Computed values

With GGA-PBE, we obtain for MgZn2-type HfAl2 (ε_biax = -1.6% in the (0001) plane) a DOS within ~0.4 eV of EF of 0.338 states/eV per atom, a strain energy of 8.207 meV per atom and a mean in-plane stress (negative in compression) of -4.744 GPa.
With EAM (force field), we obtain for Fe2Co3Cu3 [#115] a C44 of 90.00 GPa.
With vdW-DF-cx, we obtain for ordered Mg0.5Zn0.5O [#8] an average volume per atom of 12.0 Å³/atom.
Calculations on Pb2GaVO6 [#123] with vdW-DF-cx yield an average volume per atom of 11.6 Å³/atom.
Calculations on Cs2RbBiH6 [#225] with PET-MAD-S 1.6 (machine-learned potential) (remark: without LO-TO splitting) yield a highest-frequency Γ mode without LO–TO splitting of 1223 cm⁻¹.
Calculations on BiScO3 [#99] (at 5 GPa) with r2SCAN meta-GGA yield an average volume per atom of 13.7 Å³/atom. In the lab, BiScO3 (C2) at ambient pressure shows a volume of 13.73 Å³/atom (diffraction).
With r2SCAN meta-GGA, we obtain for BN [#187] (ε_biax = +1.5% in the (0001) plane) an effective mass of electrons of 0.83 mₑ.
Calculations on ordered Zr0.25Ti0.75Si [#47] with DFT-LDA yield a DOS within ~0.2 eV of EF of 0.556 states/eV per atom.
With GGA-PBEsol, we obtain for SrTi2GeO6 [#123] a B0 of 191 GPa.
With GW (G0W0@PBE), we obtain for B2 CsCl (ε_biax = -1% in the (111) plane) a calculated direct band gap of 7.784 eV. When unstrained CsCl (Pm-3m) is measured, the band gap is 8.4 eV (approximate, exciton absorption not clearly separated, optical absorption).
With PBE+D3(BJ), we obtain for TiS2 [#164] (remark: without LO-TO splitting) a highest-frequency Γ mode without LO–TO splitting of 381 cm⁻¹.
Calculations on zinc-blende SnS with DFT-LDA yield an average volume per atom of 32.5 Å³/atom. As measured, SnS (Pnma) has a volume of 24.19 Å³/atom (diffraction).
Calculations on KMgYN2 [#115] with GGA-PBEsol yield an ε(0) of 13.1.
With GGA-PBEsol, we obtain for ZnInAlO4 [#74] (-3% strain applied along the [010] axis) an effective mass of electrons of 0.26 mₑ.
With GGA-PBE, we obtain for Pb2SnTiO6 [Pmm2] a calculated direct band gap of 1.923 eV.
With PBE+D3(BJ), we obtain for TaMoS3Se [P3m1] (+2% biaxial strain in the (0001) plane, other dimensions held) an avg. NN distance rNN of 2.471 angstrom, a distance from molybdenum to the closest atom in its first coordination shell of 2.442 angstrom and a maximum first-shell bond length around molybdenum of 2.442 angstrom.